Simulation summary

[DFT (PBE)] Hf2CN in Pm, +3.6% shear strain between [001] and [100]: electronic DOS in a window of about ±0.4 eV centered on the Fermi energy = 0.226 states/eV per atom, strain energy E_s = 9.330 meV/atom, σ_shear = 6.766 GPa
[DFT (PBEsol)] beta-cobalt, spins alternating (001) planes: electronic DOS in a window of about ±0.4 eV centered on the Fermi energy = 2.166 states/eV per atom, largest local magnetic moment (spin contribution) = 0.000 Bohr magnetons, E − E(FM start) = 129.5 meV per Co atom; vs lab value: Co (cubic close-packed (fcc), nanocrystalline, Fm-3m): ordered moment 1.8 μB (film, 21.6 nm, for Co, 300 K, SQUID magnetometry)
[r2SCAN meta-GGA] Si8C7Ge in P3m1, at 2 GPa: electronic DOS in a window of about ±0.4 eV centered on the Fermi energy = 0.095 states/eV per atom
[AM05] Ta4NbVN6 in P-6: electronic DOS in a window of about ±0.4 eV centered on the Fermi energy = 0.205 states/eV per atom
[DFT (PBEsol)] Ru2PS2Br in P21 (remark: doubtful: the average over energy may be far from the value at the Fermi level itself, and can even change the other way): electronic DOS in a window of about ±0.4 eV centered on the Fermi energy = 0.207 states/eV per atom
[RPBE] Ta2S5 in Pmm2: electronic DOS in a window of about ±0.4 eV centered on the Fermi energy = 0.302 states/eV per atom
[optB88-vdW] In3Ag5O4 in C2/m: electronic DOS in a window of about ±0.4 eV centered on the Fermi energy = 0.285 states/eV per atom
[DFT (PBE)] Ba3Mn2Se8 in R-3m: electronic DOS in a window of about ±0.4 eV centered on the Fermi energy = 0.414 states/eV per atom, spin polarisation of the electronic states near the Fermi level = 82.84 %, largest local magnetic moment (spin contribution) = 2.264 Bohr magnetons
[DFT-LDA] Hf3Ti5N8 in P2/m: electronic DOS in a window of about ±0.4 eV centered on the Fermi energy = 0.396 states/eV per atom
[DFT (PBE)] Mn2IrCu in Pmmm, -1.2% uniaxial strain along [100]: electronic DOS in a window of about ±0.4 eV centered on the Fermi energy = 0.712 states/eV per atom, largest local magnetic moment (spin contribution) = 2.957 Bohr magnetons, strain energy E_s = 1.631 meV/atom, uniaxial stress (+ tensile, − compressive) = -3.049 GPa
[TPSS] Ag5Pb2O6 in P-31m, +6.75% shear strain between [0001] and [11-20]: electronic DOS in a window of about ±0.4 eV centered on the Fermi energy = 0.102 states/eV per atom
[LAK] WMo2N3 in P-3m1, -0.8% biaxial strain in the (0001) plane: electronic DOS in a window of about ±0.4 eV centered on the Fermi energy = 0.440 states/eV per atom
[DFT (PBEsol)] YScAuGa in F-43m: electronic DOS in a window of about ±0.4 eV centered on the Fermi energy = 0.782 states/eV per atom
[DFT (PBEsol)] Zr2WVO8 in Cmmm, -1.5% biaxial strain in the (001) plane: electronic DOS in a window of about ±0.4 eV centered on the Fermi energy = 0.441 states/eV per atom, spin polarisation of the electronic states near the Fermi level = 79.76 %, largest local magnetic moment (spin contribution) = 1.590 Bohr magnetons, strain energy E_s = 3.452 meV/atom, mean in-plane stress (negative in compression) = -3.101 GPa
[rev-vdW-DF2] MnVNP in Cc (remark: doubtful: the average over energy may be far from the value at the Fermi level itself, and can even change the other way): electronic DOS in a window of about ±0.4 eV centered on the Fermi energy = 0.787 states/eV per atom
[revPBE] TiNbSi4 in Pmma, -3% biaxial strain in the (001) plane: electronic DOS in a window of about ±0.4 eV centered on the Fermi energy = 0.355 states/eV per atom
[MS2] WTi2SnS8 in C2/m, +2% uniaxial strain along [001]: electronic DOS in a window of about ±0.4 eV centered on the Fermi energy = 0.368 states/eV per atom
[DFT (PBEsol)] Au10CdSn in C2: electronic DOS in a window of about ±0.4 eV centered on the Fermi energy = 0.294 states/eV per atom
[AM05] Ta3CrC2 in P63/mmc: electronic DOS in a window of about ±0.4 eV centered on the Fermi energy = 0.602 states/eV per atom
[DFT (PBE)] Cs2LiMnC6N6 in Fm-3m, -1% uniaxial strain along [110] (remark: doubtful): electronic DOS in a window of about ±0.4 eV centered on the Fermi energy = 0.233 states/eV per atom, spin polarisation of the electronic states near the Fermi level = -100 %
[DFT (PBE)] Pt5Ni3Ge2Si6 in Pm, -2.4% uniaxial strain along [100]: electronic DOS in a window of about ±0.4 eV centered on the Fermi energy = 0.289 states/eV per atom, strain energy E_s = 4.428 meV/atom, uniaxial stress (+ tensile, − compressive) = -4.152 GPa
[DFT (PBEsol)] HfTa3O8 in Pmmm, -1.5% uniaxial strain along [010]: electronic DOS in a window of about ±0.4 eV centered on the Fermi energy = 0.409 states/eV per atom, strain energy E_s = 3.252 meV/atom, uniaxial stress (+ tensile, − compressive) = -5.639 GPa
[DFT (PBE)] MnFePd in I4mm: electronic DOS in a window of about ±0.4 eV centered on the Fermi energy = 1.151 states/eV per atom, largest local magnetic moment (spin contribution) = 2.560 Bohr magnetons
[DFT (PBEsol)] HfTi2Nb3N6 in C2/m, +2% uniaxial strain along [001], other dimensions held: electronic DOS in a window of about ±0.4 eV centered on the Fermi energy = 0.434 states/eV per atom, strain energy E_s = 6.456 meV/atom, uniaxial stress (+ tensile, − compressive) = 9.823 GPa
[DFT (PBE)] CrMn3O8 in C2/m, -0.8% uniaxial strain along [001]: electronic DOS in a window of about ±0.4 eV centered on the Fermi energy = 0.290 states/eV per atom, spin polarisation of the electronic states near the Fermi level = -44.57 %, largest local magnetic moment (spin contribution) = 2.528 Bohr magnetons, strain energy E_s = 0.203 meV/atom, uniaxial stress (+ tensile, − compressive) = -0.359 GPa
[DFT (PBE)] Li2Pt5Zn5 in Cmm2, -1% biaxial strain in the (001) plane: electronic DOS in a window of about ±0.4 eV centered on the Fermi energy = 0.341 states/eV per atom
[SCAN] TiPt7Si8 in Pm: electronic DOS in a window of about ±0.4 eV centered on the Fermi energy = 0.347 states/eV per atom
[DFT (PBEsol)] MnFeNiO4 in Imma, +1.6% uniaxial strain along [100]: electronic DOS in a window of about ±0.4 eV centered on the Fermi energy = 0.338 states/eV per atom, spin polarisation of the electronic states near the Fermi level = 73.64 %, largest local magnetic moment (spin contribution) = 3.155 Bohr magnetons, strain energy E_s = 1.118 meV/atom, uniaxial stress (+ tensile, − compressive) = 2.541 GPa
[DFT (PBE)] tetragonal pentatantalum trisilicide, +0.5% biaxial strain in the (110) plane: electronic DOS in a window of about ±0.4 eV centered on the Fermi energy = 0.368 states/eV per atom
[DFT-LDA] Na5LiSe6 in P-62m, at 6 GPa: electronic DOS in a window of about ±0.4 eV centered on the Fermi energy = 0.351 states/eV per atom
[vdW-DF-cx] SrYCoO4 in Cmcm, Amm2 order with 78% unlike pairs: electronic DOS in a window of about ±0.4 eV centered on the Fermi energy = 0.370 states/eV per atom
[DFT (PBEsol)] TaSi5C6 in P3m1, -2.4% biaxial strain in the (11-20) plane, other dimensions held: electronic DOS in a window of about ±0.4 eV centered on the Fermi energy = 0.180 states/eV per atom, strain energy E_s = 22.94 meV/atom, mean in-plane stress (negative in compression) = -14.53 GPa